DFT results

GGA-PBEsol predicts that tantalum molybdenum nitride (TaMo3N4) (P-6m2, No. 187) (remark: without LO-TO splitting) has a highest optical phonon frequency at Γ of 634 1/cm.

PET-MAD-S 1.6 (machine-learned potential) gives YScGaN3 (P3m1) a minimum optical phonon frequency ω_min at the Γ point (imaginary modes negative) of 90.23 1/cm.

PBEsol on HSE06 bands + SOC gives BaAlGeH (P3m1, No. 156) ((0001) biaxial strain, ε = +2%) a directionally averaged electron mobility at room temperature of 139.8 cm2/V·s, a mean μ_e in the strained plane at room temperature of 187.4 cm2/V·s, an electron mobility μ_e normal to the strain plane at room temperature of 44.59 cm2/V·s, a μ_p at room temperature (isotropic average) of 157.2 cm2/V·s, a μ_h (strain-plane average, 300 K) of 195.5 cm2/V·s and a μ_p normal to the strained plane at room temperature of 80.61 cm2/V·s.

GGA-PBEsol predicts that sodium mercury sulfide (Na2HgS2) (I4/mmm, No. 139) has a V/N of 26 Å³/atom.

When TiC (Fm-3m) is measured, the volume is 10.13 Å³/atom (diffraction). GGA-PBE gives rock-salt TiC a V/N of 10 Å³/atom.

Measurements on SnSSe (alloy, P-3m1) find a band gap of 1.59 eV (nanostructure, diffuse reflectance). GW (G₀W₀@PBE) gives 1T-SnSSe ((0001) biaxial strain, ε = +2%) a calculated VBM–CBM gap of 1.1 eV.

r²SCAN predicts that vanadium niobium nitride (VNbN2) (P-6m2, No. 187) has a calculated VBM–CBM gap of 0.0 eV.

DFT-LDA gives aluminum arsenide (AlAs) (+3% axial strain in the [110] direction) a strain energy E_s of 6.508 meV/atom and a uniaxial stress (+ tensile, − compressive) of 3.076 GPa.

GGA-PBEsol gives barium tin antimonide (BaSn2Sb2) (P-3m1, No. 164) (remark: without LO-TO splitting) a highest optical phonon frequency at Γ of 134 1/cm.

EAM (force field) gives TiW2 (I4/mmm) a V/N of 16 Å³/atom.

Experiment gives K (Im-3m) a volume of 75.62 Å³/atom (diffraction). RPBE gives K (Fm-3m, No. 225) a V/N of 67 Å³/atom.

In experiments on unstrained Ti2CGe (211 MAX phase, P63/mmc), the resistivity is 30 μΩ cm (300 K). GGA-PBEsol gives Ti2CGe MAX phase (P63/mmc) (-1.5% uniaxial strain along [0001]) an intrinsic resistivity at 300 K of 16 uOhm cm.

r²SCAN gives intermetallic AuCuAl2 (P3m1, No. 156) (remark: doubtful) a density of states N(E) averaged over approximately E_F ± 0.2 eV of 0.251 states/eV per atom.

GGA-PBEsol gives hafnium zirconium aluminum nitride (HfZrAlN3) (I4mm, No. 107) a density of 8.727 g/cm³, a mean NN distance of 2.107 Å, a unit cell dimension a of 3.119 Å, a lattice constant c of 13.25 Å and an average of the 6 shortest interatomic distances from the Al site of 2.140 Å.

r²SCAN+rVV10 gives platinum sulfide (PtS) (P4_2/mmc, No. 131) (-4.5% biaxial strain in (001), no Poisson relaxation) a strain energy E_s of 73.14 meV/atom and an average of the two in-plane principal stresses (tension taken as positive) of -15.43 GPa.

GGA-PBE predicts that WC-type MoP has a density of states N(E) averaged over approximately E_F ± 0.2 eV of 0.414 states/eV per atom and a ⟨v_F⟩ of 5.919 10⁵ m/s.

Measurements on ScN (Fm-3m) at ambient pressure find a density of 4.298 g/cm³ (X-ray). Measurements on ScN (NaCl type, Fm-3m) at ambient pressure find a = 4.496 Å (298 K). GGA-PBEsol gives rock-salt ScN (pressure: 3 GPa) a unit cell dimension a of 4.452 Å, a density of 4.438 g/cm³, a mean NN distance of 2.226 Å, a shortest Sc–neighbor distance in the first coordination shell of 2.226 Å, a maximum distance from Sc to its first-shell neighbors of 2.226 Å and a change in cell volume of -1.355 %.

GGA-PBE gives Ca3NSb (Pm-3m, No. 221) ((111) biaxial strain, ε = -3%) (remark: doubtful: the gap is so narrow that the bands may be inverted) a CBM effective mass of 0.12 m_e.

GGA-PBEsol predicts that tantalum antimonide (TaSb2) (C2/m, No. 12) has a density of states N(E) averaged over approximately E_F ± 0.2 eV of 0.139 states/eV per atom, an isotropic shear modulus μ (Hill approximation) of 79.38 GPa, a Young's modulus E in the Hill approximation of 193.2 GPa, a Poisson's ratio (Voigt–Reuss–Hill average) of 0.217, a polycrystalline longitudinal sound velocity of 4.550 km/s and a polycrystalline transverse sound velocity of 2.736 km/s.

GGA-PBEsol predicts that O3-NaRhO2 ((0001) biaxial strain, ε = -3%) (remark: without LO-TO splitting) has a highest optical phonon frequency at Γ of 537 1/cm.

PET-OMAD-S (machine-learned potential) gives scandium silicide (Sc2Si) (P6_3/mmc, No. 194) a V/N of 18 Å³/atom.

In the lab, Zn (P63/mmc) at ambient pressure shows a plasma energy of 10 eV and a plasma energy of 10.01 eV. GGA-PBEsol gives hcp Zn (P6_3/mmc, No. 194) (pressure: 5 GPa) a density of states N(E) averaged over approximately E_F ± 0.2 eV of 0.171 states/eV per atom, a ⟨v_F⟩ of 14.97 10⁵ m/s, a directionally averaged bare plasma frequency of 9.386 eV, an intraband plasma frequency ω_p (E ∥ ab) of 8.565 eV, a free-carrier plasma energy in the c direction of 10.84 eV and a ρ_0λ averaged over transport directions of 8.987 10⁻¹⁶ Ω m².

As measured, unstrained CsF (Fm-3m) has a band gap of 10.0 eV. GGA-PBEsol gives rock-salt CsF (Fm-3m, No. 225) ((001) biaxial strain, ε = -1%) a calculated VBM–CBM gap of 5.4 eV.

GGA-PBEsol gives gallium nitride (GaN) (-2% axial strain in the [0001] direction) a strain energy E_s of 5.000 meV/atom and a uniaxial stress (+ tensile, − compressive) of -6.992 GPa.

When unstrained NaBr (Fm-3m) is measured, the volume is 26.64 Å³/atom (diffraction). GGA-PBEsol gives rock-salt NaBr (Fm-3m, No. 225) ((110) biaxial strain, ε = -1%) a V/N of 26 Å³/atom.

GGA-PBEsol predicts that half-Heusler LiInSi has a density of 4.182 g/cm³, a mean NN distance of 2.683 Å, a unit cell dimension a of 6.197 Å and an average of the 4 shortest interatomic distances from the In site of 2.683 Å.

When ZrB2 (P6/mmm) is measured, the formation enthalpy is -76.7 kcal/mol, or -1.11 eV/atom (reference value adopted for thermochemical estimates). MACE-MPA-0 (machine-learned potential) gives AlB2-type ZrB2 (P6/mmm, No. 191) a ΔH_f of -1.0 eV per atom.

Measurements on BP (F-43m) find a smallest direct gap of 4.25 eV (film, photo- and electroreflectance). HSE06@PBE gives c-BP ((110) biaxial strain, ε = +1.5%) a calculated minimum vertical band gap of 3.991 eV.

Experimentally, HgTe (zincblende, F-43m) at ambient pressure has a band gap of 0.0 eV (298 K, zero-gap, direct). SCAN gives coloradoite (HgTe) (pressure: 6 GPa) a calculated VBM–CBM gap of 0.0 eV.

GGA-PBE predicts that beryllium telluride (BeTe) (F-43m, No. 216) has a hole conductivity effective mass (directional harmonic mean) of 0.284 m_e.

TPSS gives BeO (F-43m) a relative energy vs. the wurtzite polymorph of 6.43 meV/atom.

DFT-LDA gives GeSSe (P3m1, No. 156) an isotropic shear modulus μ (Hill approximation) of 22.38 GPa, a Young's modulus E in the Hill approximation of 57.22 GPa, a single-crystal elastic constant C11 of 137.0 GPa, a single-crystal elastic constant C12 of 49.07 GPa, a single-crystal elastic constant C13 of 22.81 GPa and a single-crystal elastic constant C33 of 32.18 GPa.